First-principles data

As measured, U2TlSe6 (Immm) has a = 4.039, b = 5.552, c = 21.646 Å (single crystal, 100 K, single-crystal XRD, on the paper's own axes). When U2TlSe6 (space group #71) is calculated with GGA-PBEsol, the cell length a is 3.904 Å, the cell parameter along the b axis is 5.485 Å, the lattice parameter c is 21.42 Å, the density is 8.357 g cm⁻³, the average nearest-neighbor distance ⟨dNN⟩ is 2.834 Å and the shortest center-to-vertex distance in the U coordination polyhedron is 2.835 Å.

We ran r²SCAN on ZrTiVN3 (space group #156) and found that its cell length a is 3.068 Å, its lattice parameter c is 7.419 Å, its density is 6.371 g cm⁻³, its average nearest-neighbor distance ⟨dNN⟩ is 2.136 Å, its shortest center-to-vertex distance in the Zr coordination polyhedron is 2.229 Å and its longest Zr–neighbour distance in the first coordination sphere is 2.252 Å.

When MnFe2Pt2Ni5 (space group #99) (under uniaxial strain of -1.2% in the [001] direction) is calculated with GGA-PBEsol, the cell length a is 2.629 Å, the lattice parameter c is 17.13 Å, the density is 11.92 g cm⁻³, the average nearest-neighbor distance ⟨dNN⟩ is 2.494 Å, the shortest center-to-vertex distance in the Fe coordination polyhedron is 2.451 Å and the longest Fe–neighbour distance in the first coordination sphere is 2.629 Å.

In experiments on Tl2O (R-3m), a = 3.516, c = 37.84 Å (diffraction) and the density is 10.36 g/cm³ (rhombohedral). We ran r²SCAN+D3(BJ) on Tl2O (space group R-3m) and found that its cell length a is 3.521 Å, its lattice parameter c is 38.35 Å, its density is 10.28 g cm⁻³ and its average nearest-neighbor distance ⟨dNN⟩ is 2.532 Å.

As measured, unstrained RuO4 (monoclinic, C2/c) has a density of 3.29 g/cm³ (relative density). When RuO4 (space group #15) ((001) plane strained biaxially by +2%) is calculated with r²SCAN+D3(BJ), the cell length a is 9.327 Å, the cell parameter along the b axis is 4.393 Å and the density is 3.656 g cm⁻³.

We ran r²SCAN on Pb5SnZnSe7 (space group #160) (at a pressure of 1.5 GPa) and found that its cell length a is 4.226 Å, its lattice parameter c is 72.78 Å, its density is 7.846 g cm⁻³, its average nearest-neighbor distance ⟨dNN⟩ is 2.968 Å, its shortest center-to-vertex distance in the Se coordination polyhedron is 2.758 Å and its longest Se–neighbour distance in the first coordination sphere is 3.077 Å.

In the lab, MgCrF6 (R-3) shows a = 5.091, c = 13.143 Å (diffraction). We ran GGA-PBEsol on MgCrF6 (space group #148) and found that its cell length a is 5.105 Å, its lattice parameter c is 13.17 Å, its density is 3.188 g cm⁻³ and its average nearest-neighbor distance ⟨dNN⟩ is 1.844 Å.

Experiment gives InSe (P-6m2) a = 4.005, c = 16.64 Å (X-ray diffraction). Experiment gives InSe (phase not stated) a density of 5560 kg/m³. We ran HSE06+D3 on ε-InSe (space group #187) and found that its cell length a is 4.029 Å, its lattice parameter c is 17.12 Å, its density is 5.349 g cm⁻³, its average nearest-neighbor distance ⟨dNN⟩ is 2.640 Å, its shortest center-to-vertex distance in the In coordination polyhedron is 2.639 Å and its longest In–neighbour distance in the first coordination sphere is 2.789 Å.

We ran r²SCAN on Cd4ZnSeTe4 (space group R3m) and found that its cell length a is 4.512 Å, its lattice parameter c is 55.45 Å, its density is 5.628 g cm⁻³ and its average nearest-neighbor distance ⟨dNN⟩ is 2.727 Å.

We ran GGA-PBEsol on NpCo2Ge2 (space group I4/mmm) and found that its cell length a is 3.892 Å.

When C14H8AuP6O2 (space group #2) (at a pressure of 3 GPa) is calculated with rVV10, the cell length a is 4.537 Å, the cell parameter along the b axis is 6.375 Å, the lattice parameter c is 13.17 Å, the density is 2.776 g cm⁻³, the average nearest-neighbor distance ⟨dNN⟩ is 1.314 Å and the average distance from the Au site to its 4 nearest neighbors is 2.396 Å.

We ran HSE on Y4N2STe2 (space group #12) (under uniaxial strain of +0.8% in the [001] direction) and found that its cell length a is 13.88 Å, its cell parameter along the b axis is 4.003 Å, its lattice parameter c is 10.47 Å, its density is 5.130 g cm⁻³, its average nearest-neighbor distance ⟨dNN⟩ is 2.431 Å and its shortest center-to-vertex distance in the Y coordination polyhedron is 2.132 Å.

In experiments on URuGa (P-62m), a = 7.076 Å (Fe2P type). When URuGa (space group P-62m) is calculated with GGA-PBEsol, the cell length a is 6.685 Å, the lattice parameter c is 4.063 Å, the density is 12.95 g cm⁻³, the average nearest-neighbor distance ⟨dNN⟩ is 2.669 Å, the shortest center-to-vertex distance in the Ga coordination polyhedron is 2.574 Å and the longest Ga–neighbour distance in the first coordination sphere is 3.190 Å.

When FeTi2Ge2 (space group #127) is calculated with GGA-PBEsol, the cell length a is 6.178 Å, the lattice parameter c is 3.784 Å, the density is 6.826 g cm⁻³ and the average nearest-neighbor distance ⟨dNN⟩ is 2.437 Å.

We ran r²SCAN+rVV10 on MnS6F2 (space group #12) ((010) plane strained biaxially by -1.2%) and found that its cell length a is 8.830 Å, its cell parameter along the b axis is 10.57 Å, its lattice parameter c is 3.502 Å, its density is 2.899 g cm⁻³, its average nearest-neighbor distance ⟨dNN⟩ is 2.084 Å and its shortest center-to-vertex distance in the Mn coordination polyhedron is 2.146 Å.

We ran r²SCAN on Ta3Nb4C2N5 (space group #160) (at a pressure of 4 GPa) and found that its cell length a is 3.127 Å, its lattice parameter c is 53.50 Å, its density is 11.09 g cm⁻³, its average nearest-neighbor distance ⟨dNN⟩ is 2.180 Å, its shortest center-to-vertex distance in the Nb coordination polyhedron is 2.168 Å and its longest Nb–neighbour distance in the first coordination sphere is 2.324 Å.

In experiments on C24H10F24N10Rh2 (P-1), a = 9.359, b = 9.434, c = 10.913 Å (100 K, X-ray diffraction, on the paper's own axes). When C24H10F24N10Rh2 (space group P-1) is calculated with rVV10, the cell length a is 9.254 Å, the cell parameter along the b axis is 9.311 Å, the lattice parameter c is 10.61 Å, the density is 2.168 g cm⁻³, the average nearest-neighbor distance ⟨dNN⟩ is 1.309 Å and the shortest center-to-vertex distance in the N coordination polyhedron is 1.157 Å.

When unstrained NbS (NiAs type, P63/mmc) is measured, a = 3.32, c = 6.46 Å (298 K). We ran r²SCAN on NiAs-type NbS (under uniaxial strain of -1.5% in the [11-20] direction) and found that its cell length a is 3.300 Å, its lattice parameter c is 6.657 Å, its density is 6.682 g cm⁻³, its average nearest-neighbor distance ⟨dNN⟩ is 2.521 Å, its shortest center-to-vertex distance in the Nb coordination polyhedron is 2.521 Å and its longest Nb–neighbour distance in the first coordination sphere is 2.524 Å.

When SrMnIrAs2 (space group #22) (under uniaxial strain of -0.8% in the [001] direction) is calculated with GGA-PBEsol, the cell length a is 5.610 Å, the cell parameter along the b axis is 5.613 Å, the lattice parameter c is 12.18 Å, the density is 8.389 g cm⁻³, the average nearest-neighbor distance ⟨dNN⟩ is 2.597 Å and the shortest center-to-vertex distance in the Ir coordination polyhedron is 2.435 Å.

When InNbP2O8 (space group #12) (at a pressure of 6 GPa) is calculated with HSE, the cell length a is 8.144 Å, the cell parameter along the b axis is 5.195 Å, the lattice parameter c is 7.724 Å, the density is 4.062 g cm⁻³, the average nearest-neighbor distance ⟨dNN⟩ is 1.657 Å and the shortest center-to-vertex distance in the O coordination polyhedron is 1.466 Å.

We ran r²SCAN on CsUO3Br (space group P21/m) and found that its cell length a is 7.820 Å, its cell parameter along the b axis is 4.186 Å, its lattice parameter c is 9.237 Å, its density is 5.661 g cm⁻³, its average nearest-neighbor distance ⟨dNN⟩ is 2.297 Å and its angle β between the conventional lattice vectors a and c is 104.6 °.

When BeSe2 (space group #58) (at a pressure of 4 GPa) is calculated with HSE, the cell length a is 4.803 Å, the cell parameter along the b axis is 5.800 Å, the lattice parameter c is 3.591 Å, the density is 5.542 g cm⁻³, the average nearest-neighbor distance ⟨dNN⟩ is 2.360 Å and the shortest center-to-vertex distance in the Se coordination polyhedron is 2.344 Å.

When Pd2S3 (space group #166) (at a pressure of 4.5 GPa) is calculated with r²SCAN+D3(BJ), the cell length a is 3.537 Å, the lattice parameter c is 44.74 Å, the density is 6.353 g cm⁻³, the average nearest-neighbor distance ⟨dNN⟩ is 2.344 Å and the mean radius of the first coordination shell around the palladium site is 2.350 Å.

We ran r²SCAN on Mg4MnCd3S4Te4 (space group #8) and found that its cell length a is 14.03 Å, its cell parameter along the b axis is 8.699 Å, its lattice parameter c is 10.21 Å, its density is 4.125 g cm⁻³, its average nearest-neighbor distance ⟨dNN⟩ is 2.556 Å and its angle β between the conventional lattice vectors a and c is 133.2 °.